First-principles data

ordered InP<sub>0.5</sub>As<sub>0.5</sub> [No. 115] was studied in PBEsol, where its G<sub>H</sub> equals 29.35 GPa, its Young's modulus (Voigt–Reuss–Hill average) equals 75.87 GPa, its elastic modulus C<sub>11</sub> equals 106.7 GPa, its elastic modulus C<sub>12</sub> equals 28.51 GPa, its elastic modulus C<sub>13</sub> equals 47.96 GPa and its elastic modulus C<sub>33</sub> equals 86.11 GPa.
Within PBEsol, SrTe2 [I4/mcm] is found to have a G<sub>H</sub> of 21.17 GPa, a Young's modulus (Voigt–Reuss–Hill average) of 53.30 GPa, an elastic modulus C<sub>11</sub> of 60.92 GPa, an elastic modulus C<sub>12</sub> of 40.29 GPa, an elastic modulus C<sub>13</sub> of 20.65 GPa and an elastic modulus C<sub>33</sub> of 53.03 GPa.
Within PET-MAD-S 1.6 (machine-learned potential), In4AlP3Sb2 [R3m] is found to have a G<sub>H</sub> of 26.00 GPa, a Young's modulus (Voigt–Reuss–Hill average) of 67.56 GPa, an elastic modulus C<sub>11</sub> of 90.56 GPa, an elastic modulus C<sub>12</sub> of 37.56 GPa, an elastic modulus C<sub>13</sub> of 34.05 GPa and an elastic modulus C<sub>33</sub> of 113.5 GPa.
Within PET-OMat-S+D3(BJ) (machine-learned potential), ScInN2 [P4/mmm] is found to have a G<sub>H</sub> of 118.5 GPa, a Young's modulus (Voigt–Reuss–Hill average) of 293.0 GPa, an elastic modulus C<sub>11</sub> of 370.2 GPa, an elastic modulus C<sub>12</sub> of 77.52 GPa, an elastic modulus C<sub>13</sub> of 118.1 GPa and an elastic modulus C<sub>33</sub> of 300.6 GPa.
Within PET-OMat-S (machine-learned potential), Ti<sub>2</sub>AgIn [No. 99] (remark: doubtful: the cell is unstable against strain in DFT) is found to have a G<sub>H</sub> of 30.44 GPa, a Young's modulus (Voigt–Reuss–Hill average) of 82.54 GPa, an elastic modulus C<sub>11</sub> of 112.5 GPa, an elastic modulus C<sub>12</sub> of 103.5 GPa, an elastic modulus C<sub>13</sub> of 75.58 GPa and an elastic modulus C<sub>33</sub> of 126.6 GPa.
Within PET-OMat-S+D3(BJ) (machine-learned potential), ordered Ba<sub>0.5</sub>Ca<sub>0.5</sub>ZrO<sub>3</sub> [No. 123] is found to have a G<sub>H</sub> of 80.06 GPa, a Young's modulus (Voigt–Reuss–Hill average) of 205.3 GPa, an elastic modulus C<sub>11</sub> of 314.6 GPa, an elastic modulus C<sub>12</sub> of 82.90 GPa, an elastic modulus C<sub>13</sub> of 75.50 GPa and an elastic modulus C<sub>33</sub> of 316.9 GPa.
Mn6Ni2CN [P4/mmm] was studied in PET-OMat-S (machine-learned potential), where its G<sub>H</sub> equals 44.60 GPa, its Young's modulus (Voigt–Reuss–Hill average) equals 115.3 GPa, its elastic modulus C<sub>11</sub> equals 167.5 GPa, its elastic modulus C<sub>12</sub> equals 59.74 GPa, its elastic modulus C<sub>13</sub> equals 48.93 GPa and its elastic modulus C<sub>33</sub> equals 182.6 GPa.
Within PET-OMAD-S (machine-learned potential), Na<sub>2</sub>HfMoO<sub>6</sub> [No. 146] is found to have a G<sub>H</sub> of 61.71 GPa, a Young's modulus (Voigt–Reuss–Hill average) of 158.7 GPa, an elastic modulus C<sub>11</sub> of 225.5 GPa, an elastic modulus C<sub>12</sub> of 75.14 GPa, an elastic modulus C<sub>13</sub> of 79.65 GPa and an elastic modulus C<sub>33</sub> of 195.4 GPa.
Co<sub>2</sub>PtSi<sub>6</sub> [No. 71] was studied in MACE-MPA-0 (machine-learned potential), where its G<sub>H</sub> equals 42.67 GPa and its Young's modulus (Voigt–Reuss–Hill average) equals 117.6 GPa.
Within SevenNet-0 (machine-learned potential), BaPbNb2O6 [P4/mmm] is found to have a G<sub>H</sub> of 64.91 GPa, a Young's modulus (Voigt–Reuss–Hill average) of 171.8 GPa, an elastic modulus C<sub>11</sub> of 245.9 GPa, an elastic modulus C<sub>12</sub> of 141.4 GPa, an elastic modulus C<sub>13</sub> of 98.27 GPa and an elastic modulus C<sub>33</sub> of 288.5 GPa.
wurtzite AlP [No. 186] was studied in MACE-MPA-0 (machine-learned potential), where its G<sub>H</sub> equals 43.05 GPa, its Young's modulus (Voigt–Reuss–Hill average) equals 111.7 GPa, its elastic modulus C<sub>11</sub> equals 152.6 GPa, its elastic modulus C<sub>12</sub> equals 69.26 GPa, its elastic modulus C<sub>13</sub> equals 50.73 GPa and its elastic modulus C<sub>33</sub> equals 180.6 GPa.
rock-salt ZnTe was studied in PET-OMat-S (machine-learned potential), where its G<sub>H</sub> equals 27.20 GPa, its Young's modulus (Voigt–Reuss–Hill average) equals 70.33 GPa, its elastic modulus C<sub>11</sub> equals 103.8 GPa, its elastic modulus C<sub>12</sub> equals 32.96 GPa, its elastic modulus C<sub>44</sub> equals 22.78 GPa and its ν<sub>VRH</sub> equals 0.293. Experiment gives ZnTe (F-43m) a shear modulus of 23.4 GPa, a Young's modulus of 60 GPa (polycrystal, 298 K) and a Poisson's ratio of 0.3 (isotropic average of measured elastic constants).
ordered In<sub>0.75</sub>Al<sub>0.25</sub>P [No. 25] (at the lattice parameters of In<sub>3</sub>AlAs<sub>4</sub>) was studied in PBEsol, where its G<sub>H</sub> equals 33.28 GPa, its Young's modulus (Voigt–Reuss–Hill average) equals 78.99 GPa, its ν<sub>VRH</sub> equals 0.187, its polycrystalline longitudinal sound velocity equals 4.741 km/s and its polycrystalline transverse sound velocity equals 2.942 km/s.
Within MACE-MPA-0 (machine-learned potential), PbTaO<sub>3</sub> [No. 221] is found to have a G<sub>H</sub> of 60.93 GPa, a Young's modulus (Voigt–Reuss–Hill average) of 164.3 GPa, an elastic modulus C<sub>11</sub> of 295.5 GPa, an elastic modulus C<sub>12</sub> of 123.2 GPa, an elastic modulus C<sub>44</sub> of 48.19 GPa and a ν<sub>VRH</sub> of 0.348.
ZrSi5C6 [P31m] was studied in PET-OMAD-S+D3(BJ) (machine-learned potential), where its G<sub>H</sub> equals 121.2 GPa, its Young's modulus (Voigt–Reuss–Hill average) equals 303.6 GPa, its elastic modulus C<sub>11</sub> equals 370.7 GPa, its elastic modulus C<sub>12</sub> equals 152.1 GPa, its elastic modulus C<sub>13</sub> equals 97.45 GPa and its elastic modulus C<sub>33</sub> equals 406.7 GPa.
Within PBE, NaCl-type CsH is found to have a G<sub>H</sub> of 6.87 GPa, a Young's modulus (Voigt–Reuss–Hill average) of 16.50 GPa, an elastic modulus C<sub>11</sub> of 21.11 GPa, an elastic modulus C<sub>12</sub> of 3.21 GPa and an elastic modulus C<sub>44</sub> of 5.76 GPa.
wurtzite SnC was studied in PBEsol, where its G<sub>H</sub> equals 90.66 GPa, its Young's modulus (Voigt–Reuss–Hill average) equals 222.8 GPa, its elastic modulus C<sub>11</sub> equals 270.8 GPa, its elastic modulus C<sub>12</sub> equals 84.24 GPa and its elastic modulus C<sub>13</sub> equals 54.96 GPa.
MgO [Fm-3m] was studied in PET-OMat-S (machine-learned potential), where its G<sub>H</sub> equals 116.9 GPa, its Young's modulus (Voigt–Reuss–Hill average) equals 279.5 GPa, its elastic modulus C<sub>11</sub> equals 271.9 GPa, its elastic modulus C<sub>12</sub> equals 93.23 GPa, its elastic modulus C<sub>44</sub> equals 140.0 GPa and its ν<sub>VRH</sub> equals 0.195. As measured, MgO (Fm-3m) has a shear modulus of 129 GPa, a Young's modulus of 320 GPa (cubic), a C11 of 297.08 GPa (single crystal, 298 K), a C12 of 95.3 GPa (periclase, single crystal, 298 K), a C44 of 154.6 GPa (rock-salt, single crystal, 293 K) and a Poisson's ratio of 0.18 (cubic).
Ga<sub>6</sub>N<sub>5</sub>P [No. 8] was studied in MACE-MPA-0 (machine-learned potential), where its G<sub>H</sub> equals 67.62 GPa, its Young's modulus (Voigt–Reuss–Hill average) equals 168.4 GPa, its ν<sub>VRH</sub> equals 0.245, its hardness (Vickers, empirical estimate) equals 10.21 GPa, its polycrystalline longitudinal sound velocity equals 6.033 km/s and its polycrystalline transverse sound velocity equals 3.504 km/s.
Within PBEsol+D3(BJ), BiSbSeTe2 [R3m] is found to have a G<sub>H</sub> of 28.40 GPa, a Young's modulus (Voigt–Reuss–Hill average) of 70.93 GPa, an elastic modulus C<sub>11</sub> of 93.23 GPa, an elastic modulus C<sub>12</sub> of 22.78 GPa, an elastic modulus C<sub>13</sub> of 33.80 GPa and an elastic modulus C<sub>33</sub> of 60.87 GPa.
Within SevenNet-l3i5+D3(BJ) (machine-learned potential), In3GaSe3S [P3m1] is found to have a G<sub>H</sub> of 11.86 GPa, a Young's modulus (Voigt–Reuss–Hill average) of 31.35 GPa, an elastic modulus C<sub>11</sub> of 65.31 GPa, an elastic modulus C<sub>12</sub> of 32.79 GPa, an elastic modulus C<sub>13</sub> of 11.60 GPa and an elastic modulus C<sub>33</sub> of 39.15 GPa.
Within MACE-MPA-0 (machine-learned potential), Fe<sub>9</sub>AuSn<sub>2</sub> [No. 65] is found to have a G<sub>H</sub> of 60.06 GPa and a Young's modulus (Voigt–Reuss–Hill average) of 158.7 GPa.
Within PET-OMat-S (machine-learned potential), MgMnSe<sub>2</sub> [No. 115] is found to have a G<sub>H</sub> of 13.23 GPa, a Young's modulus (Voigt–Reuss–Hill average) of 36.19 GPa, a largest normal-mode wavenumber at the simulation cell's Brillouin-zone center of 276.1 1/cm, a ν<sub>VRH</sub> of 0.368, a polycrystalline longitudinal sound velocity of 4.106 km/s and a polycrystalline transverse sound velocity of 1.878 km/s.
Ti3SeS2 [P-6m2] was studied in PET-OMat-S (machine-learned potential), where its G<sub>H</sub> equals 92.69 GPa, its Young's modulus (Voigt–Reuss–Hill average) equals 223.4 GPa, its elastic modulus C<sub>11</sub> equals 203.3 GPa, its elastic modulus C<sub>12</sub> equals 68.80 GPa, its elastic modulus C<sub>13</sub> equals 78.66 GPa and its elastic modulus C<sub>33</sub> equals 298.2 GPa.